Formula, Symmetry, Case, Functional, Remark, Result, expt.
ordered CdSnP0.5Sb1.5, "C2, no. 5", (001) in-plane biaxial strain of +1.2%, r²SCAN, -, calculated Eg 0.00 eV, -
In3Ga5P5As3, Pmm2, -, LDA, -, calculated Eg (direct) 0.369 eV, -
Cd2SSe, Pmmn, -, HSE, -, energy relative to the I41/amd ordering -1.375 meV/atom, -
CoRhAs2, "P-3m1, no. 164", -, r²SCAN, -, atomic volume 14.7 Å³ per atom, -
C10H10Br6IN2P, "C2/m, no. 12", pressurized to 1 GPa, DD-r²SCANH, -, calculated Eg 2.68 eV, -
Ni2AgCu6Sn3, "Imm2, no. 44", -, SevenNet-0 (machine-learned potential), -, atomic volume 14.5 Å³ per atom, -
Sr2Bi2O7, "C2/m, no. 12", with the lattice vectors of Sr2V2O7, GGA-PBEsol, -, conduction-band effective mass 0.31 m₀, -
Ac2SeTeBr2, "P-3m1, no. 164", -, HSE, -, calculated Eg (direct) 1.287 eV, -
FrKNaP, "P-3m1, no. 164", -, HSE, doubtful: two programs disagree under PBEsol, Poisson's ratio (Voigt–Reuss–Hill average) 0.211, -
ZrSnTe4, "Cmc21, no. 36", "ε = +2.25% along [010], all other strain components zero", HSE06+D3, -, calculated Eg (direct) 0.870 eV, -
orthorhombic-I HfO2, "Pbca, no. 61", +1% uniaxial strain parallel to [100], HSE, -, calculated Eg (direct) 6.098 eV, "unstrained HfO2 (monoclinic, P21/c): smallest direct gap = 5.61 eV (powder, 300 K, diffuse reflectance)"
USb, Pm-3m, -, rVV10, without LO-TO splitting, highest-frequency Γ mode without LO–TO splitting 114 cm-1, -